| crystal | symmetry | system | functional | remark | result | expt. |
|---|---|---|---|---|---|---|
| hcp rhenium | - | - | DFT (PBEsol) | - | mean density of states in a window of roughly ±0.2 eV centred on E_F 0.780 states/eV per atom; average Fermi velocity 5.167 10⁵ m/s; isotropic shear modulus μ (Hill approximation) 186.2 GPa; Hill-averaged Young's modulus 484.1 GPa; C11 660.5 GPa; C12 299.4 GPa | shear modulus = 180 GPa (polycrystal), Young's modulus = 469 GPa (hcp, 293 K), C11 = 616 GPa (hexagonal, single crystal, 298 K), C12 = 270 GPa (single crystal, 300 K) |
| Al2MoRh | P4/mmm | - | DFT (PBEsol) | - | atomic volume 14.0 Å^3/atom | - |
| CoAsS | P213 | - | DFT (PBEsol) | - | isotropic shear modulus μ (Hill approximation) 118.7 GPa; Hill-averaged Young's modulus 285.3 GPa; C11 364.7 GPa; C12 56.68 GPa; C44 99.64 GPa | - |
| Heusler InMgNi2 | - | - | DFT (PBEsol) | without LO-TO splitting | highest Γ-point phonon frequency 288 cm⁻¹ | - |
| GaBPSb | P3m1 | +4.5% biaxial strain in the (0001) plane, other dimensions held | MACE-MPA-0+D3(BJ) (machine-learned potential) | - | strain energy 45.59 meV/atom; mean in-plane normal stress in the tension-positive convention 7.211 GPa | - |
| rock-salt BaO | Fm-3m | - | DFT (PBEsol) | - | isotropic shear modulus μ (Hill approximation) 38.46 GPa; Hill-averaged Young's modulus 99.09 GPa; C11 137.8 GPa; C12 48.04 GPa; C44 34.68 GPa | shear modulus = 36.7 GPa, C11 = 126 GPa, C12 = 50 GPa (experimental value quoted from Madelung's handbook), C44 = 34 GPa (NaCl structure) |
| fluorite CdF2 | Fm-3m | at 2.5 GPa | DFT (PBEsol) | - | reciprocal of the direction-averaged inverse hole effective mass 2.758 m0; isotropic shear modulus μ (Hill approximation) 33.81 GPa; Hill-averaged Young's modulus 92.82 GPa; C11 195.3 GPa; C12 84.99 GPa | CdF2 (Fm-3m) at ambient pressure: shear modulus = 33 GPa; CdF2 (fluorite, Fm-3m) at ambient pressure: C11 = 186 GPa (single crystal, 300 K, ultrasonic), C12 = 66.2 GPa (single crystal, 295 K) |
| AlGaP2 | P-4m2 | - | PET-OMAD-S (machine-learned potential) | - | C44 56.55 GPa; polycrystalline Poisson's ratio ν (Hill average) 0.271; Vickers hardness (empirical model) 6.574 GPa; polycrystalline longitudinal sound velocity 6.533 km s⁻¹; transverse acoustic velocity v_T in polycrystalline form 3.662 km s⁻¹; elastic Debye temperature θ_D 444.9 K | - |
| Ti (titanium) | Fm-3m | (111) in-plane biaxial strain of -0.8% | PET-OMAD-S (machine-learned potential) | - | strain energy 1.175 meV/atom; mean in-plane normal stress in the tension-positive convention -1.464 GPa | - |
| N2Sr2Zn | I4/mmm | - | DFT (PBE) | - | theoretical smallest valence-to-conduction band gap at the same k-point 0.845 eV | - |
| BGaP2 | P3m1 | - | DFT (PBEsol) | - | volumetric mass density 3.801 g/cc; mean distance to the closest neighbouring atom 2.074 angstrom; a 3.489 angstrom; cell parameter along the c axis 5.906 angstrom; mean distance between the boron site and the 4 closest atoms 2.071 angstrom | - |
| Pt (platinum) | - | uniaxial strain ε = -2.4% along [110] | r2SCAN meta-GGA | - | λ 0.686; electronic MFP λ_e (T = 300 K) 5.353 nm | unstrained Pt (Fm-3m): electron–phonon coupling constant = 0.6 (empirical, from tunnelling, Tc and specific heat) |